Calculated properties

Q: What does DFT (r2SCAN) give for orthorhombic magnesium germanium nitride?
A: The a-axis length is 5.497 Å, the unit cell dimension b is 6.606 Å, the lattice parameter c is 5.171 Å, the density is 4.419 g/cm^3, the mean NN distance is 1.910 Å and the Ge–neighbour distance averaged over the 4 closest atoms is 1.865 Å.
In experiments on it, a = 5.502, b = 6.625, c = 5.184 Å (293 K, powder XRD, on the paper's own axes) and the density is 4.41 g/cm³ (X-ray density, X-ray powder diffraction).

Q: What does r2SCAN+D3(BJ) give for the tin platinum sulfide SnPtS4 (P-3m1, #164) (pressurized to 2 GPa)?
A: The a-axis length is 3.586 Å, the lattice parameter c is 10.62 Å, the density is 6.207 g/cm^3, the mean NN distance is 2.467 Å, the minimum first-shell distance around Sn is 2.544 Å and the d_max from Sn to its first coordination shell is 2.544 Å.

Q: What does DFT (r2SCAN) give for the Pt-Ni-Al compound PtNiAl2 (Cm, #8)?
A: The a-axis length is 8.825 Å, the unit cell dimension b is 3.118 Å, the lattice parameter c is 4.096 Å, the density is 9.543 g/cm^3, the mean NN distance is 2.515 Å and the interaxial angle β in the conventional cell is 108.1 °.

Q: What does r2SCAN+D3(BJ) give for rhombohedral diarsenic tritelluride?
A: The a-axis length is 4.045 Å, the lattice parameter c is 29.68 Å, the density is 6.309 g/cm^3, the mean NN distance is 2.854 Å, the minimum first-shell distance around Te is 2.825 Å and the d_max from Te to its first coordination shell is 2.972 Å.
Experimentally, it has a = 4.047, c = 29.492 Å (300 K, powder diffraction). Experimentally, As2Te3 (C2/m) has a density of 6 g/cm³ (300 K).

Q: What does DFT (r2SCAN) give for wurtzite boron monophosphide?
A: The a-axis length is 3.191 Å, the lattice parameter c is 5.296 Å, the density is 2.972 g/cm^3, the mean NN distance is 1.959 Å, the minimum first-shell distance around B is 1.959 Å and the d_max from B to its first coordination shell is 1.981 Å.
As measured, BP (sphalerite, F-43m) has a density of 2.97 g/cm³ (theoretical (X-ray) density).

Task: estimate the hybrid DFT (HSE06) result for VCu3S3Se (R3m, #160).
Answer: a-axis length 7.868 Å, lattice parameter c 9.340 Å, density 4.146 g/cm^3, mean NN distance 2.241 Å and Cu–neighbour distance averaged over the 6 closest atoms 2.475 Å

Task: estimate the DFT (r2SCAN) result for ZnCdSSe (Cm) (-0.5% biaxial strain in the (001) plane).
Answer: a-axis length 15.05 Å, unit cell dimension b 4.028 Å, lattice parameter c 7.106 Å, density 5.021 g/cm^3, mean NN distance 2.420 Å and minimum first-shell distance around S 2.319 Å

Task: estimate the DFT (r2SCAN) result for La3Cu2 (Fmmm).
Answer: a-axis length 5.189 Å, unit cell dimension b 5.190 Å, lattice parameter c 20.10 Å, density 6.672 g/cm^3, mean NN distance 3.126 Å and Cu–neighbour distance averaged over the 8 closest atoms 3.140 Å

Task: estimate the DFT (r2SCAN) result for SnAg2SeTe2 (Cmc2_1, #36).
Answer: a-axis length 13.55 Å, unit cell dimension b 7.692 Å, lattice parameter c 7.286 Å, density 5.850 g/cm^3 and mean NN distance 2.686 Å

Q: What does DFT (r2SCAN) give for the indium aluminum phosphide InAl3P4 (I-42m, #121)?
A: The a-axis length is 5.576 Å, the lattice parameter c is 11.13 Å, the density is 3.067 g/cm^3 and the mean NN distance is 2.389 Å.

Task: estimate the DFT (r2SCAN) result for the Pt-Au compound Pt4Au (C2/m, #12).
Answer: a-axis length 4.830 Å, unit cell dimension b 2.790 Å, lattice parameter c 11.77 Å, density 20.67 g/cm^3, mean NN distance 2.788 Å and interaxial angle β in the conventional cell 98.03 °

Task: estimate the DFT (r2SCAN) result for Zn2ScSbSO5 (P1, #1).
Answer: a-axis length 5.290 Å, unit cell dimension b 5.487 Å, lattice parameter c 5.603 Å, density 5.460 g/cm^3 and mean NN distance 2.022 Å

Q: What does DFT (r2SCAN) give for wurtzite cadmium(II) selenide (P6_3mc, #186) (uniaxial strain ε = -0.75% along [11-20])?
A: The a-axis length is 4.347 Å, the lattice parameter c is 7.096 Å, the density is 5.504 g/cm^3, the mean NN distance is 2.654 Å, the minimum first-shell distance around Cd is 2.654 Å and the d_max from Cd to its first coordination shell is 2.662 Å.
Experiment gives unstrained CdSe (P63mc) a density of 5.75 g/cm³ (300 K). Experiment gives unstrained CdSe (hexagonal, P63mc) a = 4.3, c = 7.02 Å (single crystal).

Q: What does DFT (r2SCAN) give for Al2B2PAs3 (Cm, #8)?
A: The a-axis length is 13.37 Å, the unit cell dimension b is 3.630 Å, the lattice parameter c is 6.432 Å, the density is 3.927 g/cm^3, the mean NN distance is 2.164 Å and the interaxial angle β in the conventional cell is 116.2 °.

Q: What does hybrid DFT (HSE06) give for the scandium aluminum nitride ScAlN2 (P4mm, #99)?
A: The a-axis length is 3.060 Å, the lattice parameter c is 12.71 Å, the density is 4.185 g/cm^3 and the mean NN distance is 2.045 Å.

Q: What does DFT (r2SCAN) give for the Pd-Au-In compound PdAuIn2 (P-3m1, #164)?
A: The a-axis length is 4.229 Å, the lattice parameter c is 5.487 Å, the density is 10.41 g/cm^3, the mean NN distance is 2.751 Å, the minimum first-shell distance around In is 2.758 Å and the d_max from In to its first coordination shell is 2.845 Å.